Computed values

germanium(IV) selenide [P3121] was studied in HSE, where its ω_max(Γ) of the simulation cell equals 293.2 cm-1.

tetragonal yttrium disilicide was studied in PET-OMat-S (machine-learned potential), where its average volume per atom equals 19 Å³/atom. Experiment gives YSi2 (P6/mmm) a volume of 17.71 Å³/atom (diffraction).

magnesium dibromide [I-42d] was studied in HISS, where its computed E_g equals 6.1 eV. In the lab, MgBr2 (P-3m1) shows a band gap of 8.2 eV.

SnCdBr6 [R-3] was studied in HSE, where its electron effective mass equals 0.38 m₀.